Within rev-vdW-DF2, HfZrSn2Se8 [I-4m2] is found to have a density of states within about 0.4 eV of the Fermi level of 0.360 states/eV per atom.
B4MnW [Immm] was studied in r²SCAN+rVV10, where its density of states within about 0.4 eV of the Fermi level equals 0.384 states/eV per atom, its spin polarisation near the Fermi level equals 25.42 % and its largest spin moment on one atom equals 3.448 μB.
Within AM05, GaGe2Mn2Zn [Cmcm] is found to have a density of states within about 0.4 eV of the Fermi level of 0.449 states/eV per atom, a spin polarisation near the Fermi level of -18.16 % and a largest spin moment on one atom of 2.102 μB.
Within N12, Al2Nb2VW [C2/m] is found to have a density of states within about 0.4 eV of the Fermi level of 0.797 states/eV per atom and an energy of mixing from NbVAl and NbWAl in the Imma structure of -3.807 meV/atom.
CdMgSc8Zr2 [I4/mmm] (+1.6% (110) biaxial strain, out-of-plane dimension fixed) was studied in HSE06, where its density of states within about 0.4 eV of the Fermi level equals 1.059 states/eV per atom, its energy relative to the unstrained cell equals 5.860 meV/atom and its mean in-plane stress, positive in tension equals 2.324 GPa.
LaP4Sn3 [Pm-3m] was studied in HSE06 (remark: doubtful), where its density of states within about 0.4 eV of the Fermi level equals 0.279 states/eV per atom.
Within LDA, HfIn2Pt2 [C2/m] is found to have a density of states within about 0.4 eV of the Fermi level of 0.368 states/eV per atom.
spinel O4V2Zn was studied in r2SCAN (remark: not the ground state), where its density of states within about 0.4 eV of the Fermi level equals 0.510 states/eV per atom, its spin polarisation near the Fermi level equals 99.72 % and its largest spin moment on one atom equals 1.641 μB. Experimentally, it has an ordered moment of 0.8 μB (for V).
cubic MgO4Ti2 (+2% strain applied along the [001] axis) was studied in PBEsol, where its density of states within about 0.4 eV of the Fermi level equals 0.577 states/eV per atom, its energy relative to the unstrained cell equals 1.722 meV/atom and its uniaxial stress, positive in tension equals 2.687 GPa.
NSc3Si [P4/mbm] was studied in MS-B86bl, where its density of states within about 0.4 eV of the Fermi level equals 0.704 states/eV per atom.
MnFeIn2 [P4/mmm] was studied in HSE06 (remark: doubtful: it relaxed to a cell whose proportions differ from the given one's by over 8%), where its density of states within about 0.4 eV of the Fermi level equals 0.309 states/eV per atom, its spin polarisation near the Fermi level equals -8.23 %, its highest zone-centre vibration of the computed cell equals 216.6 cm⁻¹ and its largest spin moment on one atom equals 4.270 μB.
nickel(II) selenide [Fm-3m] was studied in HSE06 (remark: doubtful: a missing or small moment may come from starting with too little spin, or none), where its density of states within about 0.4 eV of the Fermi level equals 0.523 states/eV per atom and its highest zone-centre vibration of the computed cell equals 210.1 cm⁻¹.
Within r2SCAN, FePt2 [C2/m] is found to have a density of states within about 0.4 eV of the Fermi level of 0.636 states/eV per atom, a spin polarisation near the Fermi level of -37.92 %, a highest zone-centre vibration of the computed cell of 266.0 cm⁻¹ and a largest spin moment on one atom of 3.343 μB.
NbPt2Ti3 [P4/mmm] was studied in PBEsol, where its density of states within about 0.4 eV of the Fermi level equals 1.148 states/eV per atom and its highest zone-centre vibration of the computed cell equals 286.6 cm⁻¹.
Ir10TaW [C2/m] was studied in r2SCAN, where its density of states within about 0.4 eV of the Fermi level equals 0.593 states/eV per atom.
Within MS-PBEl, MgMo2O4 [Fd-3m] (at a pressure of 9 GPa) is found to have a density of states within about 0.4 eV of the Fermi level of 0.446 states/eV per atom.
Within PBEsol, Re4S4Te3Se [R3m] is found to have a density of states within about 0.4 eV of the Fermi level of 0.168 states/eV per atom.
Within LDA, In3Pb2Sb3Sn [R3] is found to have a density of states within about 0.4 eV of the Fermi level of 0.420 states/eV per atom.
Within MS-PBEl, Au4Cr [C2/m] (+4.5% isotropic strain within the (001) plane) is found to have a density of states within about 0.4 eV of the Fermi level of 0.449 states/eV per atom, a largest spin moment on one atom of 3.758 μB, an energy relative to the unstrained cell of 31.48 meV/atom and a mean in-plane stress, positive in tension of 5.763 GPa. Experiment gives unstrained Au4Cr (Au4X structure, I4/m) an ordered moment of 3.2 μB (for Cr, literature magnetic measurement).
Pd5Sn7 [I4mm] (ε = -4.5% along [100], all other strain components zero) was studied in r²SCAN+SOC, where its density of states within about 0.4 eV of the Fermi level equals 0.327 states/eV per atom.
Within LDA, SnZr3STe7 [P3m1] (-3.6% biaxial strain in the (0001) plane, other dimensions held) is found to have a density of states within about 0.4 eV of the Fermi level of 0.417 states/eV per atom.
Within TM, YMnCoGe2 [F222] is found to have a density of states within about 0.4 eV of the Fermi level of 0.647 states/eV per atom, a spin polarisation near the Fermi level of 12.62 % and a largest spin moment on one atom of 3.040 μB.
Within optB86b-vdW+SOC, Pd4Pt [Fmmm] is found to have a density of states within about 0.4 eV of the Fermi level of 1.622 states/eV per atom.
WRu3Si2 [P4/mmm] was studied in HISS, where its density of states within about 0.4 eV of the Fermi level equals 0.256 states/eV per atom.
Within PBEsol, Ge2LaRu2Si4Y [Amm2] is found to have a density of states within about 0.4 eV of the Fermi level of 0.365 states/eV per atom, a shear modulus (Hill average) of 56.50 GPa, a Young's modulus (Hill average) of 147.0 GPa, a highest zone-centre vibration of the computed cell of 441.2 cm⁻¹, an energy of mixing from LaRuGeSi2 and YRuGeSi2 in the I4mm structure of 2.284 meV/atom and a Poisson's ratio (Hill average) of 0.301.
Within rVV10, Al3Ga2O8 [C2/m] is found to have a density of states within about 0.4 eV of the Fermi level of 0.391 states/eV per atom.
Within LDA, CGe2Si4Sn [Pm] is found to have a density of states within about 0.4 eV of the Fermi level of 0.139 states/eV per atom.
Within optB88-vdW, α-iron disilicide is found to have a density of states within about 0.4 eV of the Fermi level of 0.459 states/eV per atom.
B4LuY3 [Cm] was studied in WC, where its density of states within about 0.4 eV of the Fermi level equals 0.652 states/eV per atom.
Within r2SCAN, CNbTi [I41md] is found to have a density of states within about 0.4 eV of the Fermi level of 0.631 states/eV per atom.
Within vdW-DF-cx, Mo2S8TaW [P3m1] is found to have a density of states within about 0.4 eV of the Fermi level of 0.183 states/eV per atom.
Within r2SCAN, MgHf2In3 [P4/mmm] is found to have a density of states within about 0.4 eV of the Fermi level of 0.461 states/eV per atom.